Simulation summary

| Compound | Space group | System | measured | Theory | Remark | Result |
|---|---|---|---|---|---|---|
| OsRe2I9 | P21/m | - | - | r²SCAN+rVV10 | - | atomic volume 36.2 Å³ per atom |
| Ir2Al | P2/m | - | - | DFT-r2SCAN | - | magnetic moment per atom 0.00 μB per atom |
| Cu2ReCl6 | C2/c | - | - | DFT-r2SCAN | - | atomic volume 22.3 Å³ per atom |
| Sr4AgO6 | C2/c | - | - | DFT-r2SCAN | - | mass density 5.52 g/cc; decomposition energy (negative if stable) 61 meV atom⁻¹; E_coh 4.68 eV/atom |
| chalcopyrite ZnSnN2 | - | - | - | DFT-HSE06 | - | calculated energy band gap 1.18 eV |
| Th4Mg3Si2 (017) surface | Amm2 | - | - | DFT-r2SCAN | - | specific surface energy 0.93 J/m² |
| Cu2O | P21/m | (100) surface | - | r²SCAN+U+rVV10 | - | specific surface energy 0.82 J/m² |
| Pt8CuAg13Au2 (001) surface | Cm | - | - | DFT-r2SCAN | - | specific surface energy 1.07 J/m² |
| Ca16Si3Sb2Te7 | P1 | - | - | r²SCAN+rVV10 | - | decomposition energy (negative if stable) 48 meV atom⁻¹ |
| Nb3Bi | P4/nmm | - | - | DFT-r2SCAN | - | elastic shear modulus 23 GPa; E-modulus 61 GPa |
| Gd15TiSi8O40 | P1 | - | - | DFT-r2SCAN | - | calculated energy band gap 1.25 eV |
| CdPdIn2Te4 | I-42m | - | - | DFT-r2SCAN | - | heat of formation -0.40 eV/atom |
| Sr3GeO (100) surface | Pnma | - | - | r²SCAN+rVV10 | - | specific surface energy 0.75 J/m² |
| RuTeS | Pbca | - | - | DFT-r2SCAN | - | bulk modulus 139 GPa |
| Gd6Al9SiO23N | C2 | - | - | DFT-r2SCAN | the magnetic order is undecided | maximum atomic magnetic moment μ_max 6.88 Bohr magnetons; net magnetization 0.18 T; energy by which FM order is favored over the best competing order -1 meV per magnetic atom |
| La16Au24Al7Pb | Fmm2 | - | - | DFT-r2SCAN | - | calculated energy band gap 0.00 eV |
| Mg4Ir6PtAs6 | Im-3m | - | - | DFT-r2SCAN | - | atomic volume 16.0 Å³ per atom |
| HfRuTe (110) surface | F-43m | - | - | DFT-r2SCAN | on (110), C next to Hf and Ru, H to Ru | CH4 dissociation barrier starting from the gas-phase molecule at the r2SCAN level 0.32 eV; DFT-r2SCAN reaction barrier for CH4 dissociation from the adsorbed molecular precursor 0.57 eV; transition-state energy ETS for dissociative adsorption of CH4 (r²SCAN) 0.32 eV |
| Ag2CuAsO4 | P1 | (011) surface | - | HSE06, as a correction to r²SCAN+rVV10 | - | IP (HSE06) 5.81 eV; HSE06 electron affinity of the most stable surface 4.74 eV |
| K2YPd5As2 | I4/mmm | - | - | DFT-r2SCAN | - | heat of formation -0.69 eV/atom |
| CsRbCd2BrCl5 | Pmc21 | - | - | r²SCAN+rVV10 | - | Eb (hydrogenic donor) 70.97 meV; hydrogenic donor radius 11.3 angstrom; effective static dielectric constant seen by a point charge 9.9 |
| Ba4W3O12 | R-3m | - | - | r²SCAN+rVV10 | - | mass density 8.19 g/cc; decomposition energy (negative if stable) 29 meV atom⁻¹; E_coh 6.49 eV/atom; electronic DOS g(EF) 0.26 per eV per atom |
| ScZr2Pd2 | I4/mmm | - | - | DFT-PBEsol | - | mass density 7.84 g/cc; decomposition energy (negative if stable) 10 meV atom⁻¹; electronic DOS g(EF) 0.80 per eV per atom |
| MgNiO2 | R-3m | - | - | r²SCAN+U | the magnetic order is undecided | maximum atomic magnetic moment μ_max 1.70 Bohr magnetons; net magnetization 0.63 T |
| Ba2MgS3 | Pnma | - | - | DFT-r2SCAN | - | heat of formation -2.17 eV/atom |
| spinel ZnSc2Se4 | - | - | band gap = 1.35 eV (powder, diffuse reflectance) | HSE06 with spin-orbit coupling | - | calculated energy band gap 0.83 eV |
| Sn3VMo3SbO16 | Cmm2 | - | - | DFT-r2SCAN | - | bulk modulus 211 GPa |
| InGa3Sb4 | Pmn21 | - | Ga0.75In0.25Sb (alloy, F-43m): band gap = 0.5 eV (polycrystal, 300 K, electrical and optical) | DFT-HSE06 | - | calculated direct band gap 0.55 eV; calculated Eg (with SOC) 0.31 eV; mass density 5.55 g/cc; decomposition energy (negative if stable) 18 meV atom⁻¹ |
| Cu2S | P21 | - | - | r²SCAN+rVV10 | - | bulk modulus 104 GPa |
| ordered Mg0.75Zn0.25O | I-43m | - | - | DFT-r2SCAN | - | heat of formation -2.62 eV/atom |
| BaAg2GeS4 | Ama2 | - | BaAg2GeS4 (I-42m): volume = 23.36 Å³/atom (diffraction) | r²SCAN+rVV10 | - | atomic volume 24.1 Å³ per atom |
| WTeSe | R3m | - | - | the study of doping limits (r²SCAN+rVV10, against HSE06's band edges) | - | p-type doping limit above the VBM -1.42 eV; CBM energy minus n-type Fermi-level pinning energy -0.69 eV |